DFT results

compound & symmetry & case & functional & remark & result & lab value \\
\hline
Mg$_{2}$C$_{3}$ & C2/m & - & LDA & doubtful: it includes the strain energy of another functional's geometry & enthalpy of formation 0.19 eV per atom & Mg2C3 (hexagonal): formation enthalpy 79.5 kJ/mol (298.15 K) \\
Pt$_{2}$Te(0001) slab & P6$_{3}$/mmc & 4.3 Å film & r2SCAN & - & surface energy per unit area 2.08 J m-2 & - \\
B1 CaO & - & point defect H$_\text{O}$, 1 in 27 & HSE06 & doubtful: it includes the strain energy of another functional's geometry & ΔE$_{sub}$ 6.72 eV & - \\
Ti$_{3}$CoSi$_{2}$ & Pnnm & - & SevenNet-l3i5 (machine-learned potential) & - & bulk modulus K 180 GPa & - \\
Ag$_{3}$Cu$_{7}$ & P4/mmm & - & PET-MAD-S 1.6 (machine-learned potential) & - & min. optical phonon freq. at Γ (imag. as negative) 52.74 cm-1 & - \\
RbNa$_{2}$SbO$_{4}$ & I222 & - & DD-RSH-CAM & - & calculated energy band gap 6.72 eV & - \\
Ca$_{2}$Ir$_{3}$Si & R-3m & point defect V$_\text{Ca}^{×}$, 24-atom cell & r2SCAN & - & average nearest-neighbor outward relaxation at the defect site -0.032 angstrom; displacement d$_{max}$ of the most displaced host atom 0.449 angstrom & - \\
NbVMo$_{2}$ & Fm-3m & point defect Va$_\text{Nb}^{×}$, 32-atom cell, from the pure elements & r2SCAN+SOC & - & formation energy E$_{f}$ 3.71 eV & - \\
β-Al2TiO5 & Cmcm & Se substituting for Al, 1 in 12 & DD-PBE0 & - & calculated largest E$_{g}$ near the Fermi energy 2.816 eV; calculated E$_{gap}$ (HOMO-LUMO) 1.089 eV; M$_{tot}$ per cell 1 μB; largest atomic spin magnetic moment 0.678 μB & - \\
La$_{2}$SnO(001) slab & P4/nmm & 9.2 Å film & HSE06 & doubtful & WF 3.26 eV & - \\
Ga$_{8}$N$_{7}$P & Cm & point defect V$_\text{N}^{×}$ (site 3 of 5), 32-atom cell, from the pure elements & r2SCAN+D3(BJ)-ATM & - & formation energy E$_{f}$ 3.51 eV & - \\
L21 UNi$_{2}$In & - & point defect Zr$_\text{U}$, 1 in 8 & r2SCAN-L & - & near-Fermi-level density of states (DOS, window half-width ≈ 0.4 eV) 1.455 states/eV per atom & - \\
ordered InAs$_{0.5}$Sb$_{0.5}$(100) slab & P4/nmm & 11.3 Å film & r2SCAN & - & calculated energy band gap 0.00 eV & InAs0.5Sb0.5 (alloy, zinc blende, F-43m): band gap 0.11 eV (film, 5 K, magneto-infrared transmission) \\
GaAlSe$_{3}$ & - & two-dimensional crystal & LDA & - & valence band maximum below the vacuum level 6.32 eV & - \\
ThPt2 & I4/mmm & (001) surface, 21.5 Å film & LDA & - & near-Fermi-level density of states (DOS, window half-width ≈ 0.2 eV) 0.331 states/eV per atom & - \\
CsGaBiH(11-20) slab & P3m1 & 13.6 Å film & HISS & - & calculated minimum vertical band gap 1.714 eV & - \\
NiAs-type ScTe & P6$_{3}$/mmc & point defect Mg$_\text{Sc}$, 12.5% Mg & HSE06 & - & near-Fermi-level density of states (DOS, window half-width ≈ 0.4 eV) 0.452 states/eV per atom & - \\
BaTa$_{3}$NbO$_{6}$ & Pmmm & - & r2SCAN & - & mass density 10.05 g/cm^3; mean nearest-neighbour distance 2.163 angstrom; average distance d$_{avg}$ from Nb to the 4 nearest atoms 2.118 angstrom; average distance d$_{avg}$ from Ta to the 4 nearest atoms 2.097 angstrom & - \\
HfZrSn$_{2}$Se$_{8}$ & P-1 & - & r2SCAN+D3(BJ) & - & average distance d$_{avg}$ from Zr to the 6 nearest atoms 2.704 angstrom & - \\
Ga2TeSe & - & neutral Se vacancy in a sheet, 32-atom cell & r2SCAN & - & CBM depth below vacuum 4.57 eV & - \\
ordered Zr$_{0.5}$Ti$_{1.5}$N & Amm2 & point defect Ti$_\text{Zr}^{×}$, 24-atom cell & PBEsol & - & near-Fermi-level density of states (DOS, window half-width ≈ 0.4 eV) 0.538 states/eV per atom & - \\
Sc$_{4}$Ni$_{2}$ZnGa & R-3m & point defect Li$_\text{Ni}$, 1 in 8 & HSE12 & - & near-Fermi-level density of states (DOS, window half-width ≈ 0.4 eV) 0.420 states/eV per atom & - \\
LaRuNiGa2 & P4/nmm & neutral Ga vacancy (4-fold site), 30-atom cell & PBEsol & - & near-Fermi-level density of states (DOS, window half-width ≈ 0.4 eV) 0.703 states/eV per atom & - \\
Co$_{2}$Ag$_{2}$Cu & R3m & - & r2SCAN & - & near-Fermi-level density of states (DOS, window half-width ≈ 0.4 eV) 0.504 states/eV per atom; near-E$_{F}$ spin polarization -48.62 %; largest atomic spin magnetic moment 2.021 μB & - \\